First-principles data

Q: What does r2SCAN meta-GGA give for HfNb2C3 (P-3m1)?
A: The logarithmic moment ω_log of the Eliashberg spectral function at the r2SCAN level is 28.4 meV, the defect-free London length λ_L with the r2SCAN functional is 48 nm, the clean-limit coherence length (r2SCAN) is 80 nm, the r2SCAN superconducting gap anisotropy on the Fermi surface is 19 % and the electron–phonon coupling constant times mean square phonon energy in r2SCAN is 1186 meV².

Task: estimate the r2SCAN+rVV10 result for Mg2N2Ti (P-3m1, No. 164).
Answer: total magnetic moment per atom 0.00 μB/atom

Task: estimate the r2SCAN meta-GGA result for a (001) slab of BaRh2Si9 (C2/c, No. 15).
Answer: specific surface energy 1.23 J m⁻²

Q: What does r2SCAN+U, with HSE06's ε∞ give for Cs2V5O13 (I4mm)?
A: The maximum zone-center phonon frequency with LO-TO splitting is 1067 cm⁻¹ and the Δn(0) is 0.435.

Q: What does r2SCAN meta-GGA give for a (112) slab of BaPtZn2 (Cmcm, No. 63)?
A: The specific surface energy is 0.72 J m⁻².

Task: estimate the HSE06 hybrid DFT result for Ag3Hg2In3Te8 (P-4, No. 81).
Answer: lattice contribution to the thermal conductivity at 300 K, maximum over all directions (Boltzmann transport, HSE06) 1.30 W m⁻¹ K⁻¹

Q: What does r2SCAN meta-GGA give for Ba3HfTa4O15 (Pc)?
A: The modulus of rigidity is 86 GPa and the modulus of elasticity is 219 GPa.

Q: What does Boltzmann equation in r2SCAN+rVV10 give for Li2HfP2 (P-4m2) (temperature: 300)?
A: The average lattice thermal conductivity at 300 K (r2SCAN+rVV10) is 6.77 W m⁻¹ K⁻¹, the κ_lat along the lowest-conductivity axis (T = 300 K, BTE, r²SCAN) is 4.89 W m⁻¹ K⁻¹, the ratio of maximum to minimum directional lattice thermal conductivity at 300 K from the Boltzmann transport equation with the r2SCAN functional is 1.58, the average phonon linewidth-to-frequency ratio at 300 K from the Boltzmann transport equation with r2SCAN is 2.12 % and the Wigner coherence term as a fraction of the total lattice thermal conductivity at 300 K (r2SCAN, Boltzmann transport) is 2.17 %.

Task: estimate the r2SCAN meta-GGA result for AsCdGaS (R3m, No. 160).
Answer: theoretical minimum direct band gap 0.97 eV

Task: estimate the r2SCAN+U result for LiNi3AlO5 (C2/m) (remark: without scattering by spins).
Answer: κ_ph,a (300 K, r2SCAN+U BTE) 13.19 W m⁻¹ K⁻¹, lattice thermal conductivity along the b axis at 300 K (BTE, r2SCAN+U) 8.96 W m⁻¹ K⁻¹, r²SCAN+U Boltzmann transport lattice thermal conductivity κ_lat along [001] at 300 K 11.70 W m⁻¹ K⁻¹, phonon thermal conductivity κ_ph in the direction where it is highest, from the Boltzmann equation with r2SCAN+U at 300 K 13.23 W m⁻¹ K⁻¹ and κ_l,avg (300 K, isotopically pure, BTE, r²SCAN+U) 11.28 W m⁻¹ K⁻¹

Q: What does HSE06 hybrid DFT give for copper metavanadate (P-1, No. 2)?
A: The optical birefringence at a wavelength of 193 nm based on the HSE06 electronic structure is 0.460 and the 193 nm refractive index calculated with the HSE06 hybrid functional is 2.43.

Task: estimate the HSE06 hybrid DFT result for HgB4O7 (Pmn21).
Answer: total magnetic moment per atom 0.00 μB/atom

Task: estimate the r2SCAN+rVV10 result for lithium metaborate (I-42d, No. 122).
Answer: total magnetic moment per atom 0.00 μB/atom

In experiments on Li2VSiO5 (P4/nmm), the volume is 9.98 Å³/atom (293 K, diffraction).
Task: estimate the r2SCAN+U result for natisite-type lithium vanadyl silicate.
Answer: average volume per atom 9.9 A^3/atom

Task: estimate the r2SCAN meta-GGA result for F7Mn2Tl3 (I4/mmm, No. 139).
Answer: crystallographic density D_x 7.17 g/cm3, signed distance to the hull of all other phases (positive above) 9 meV per atom and cohesive energy E_c 3.98 eV per atom

Task: estimate the DFT-LDA result for ScHf3N4 (Pm-3m) (compare: mixture).
Answer: DFT-LDA bandgap E_g 0.00 eV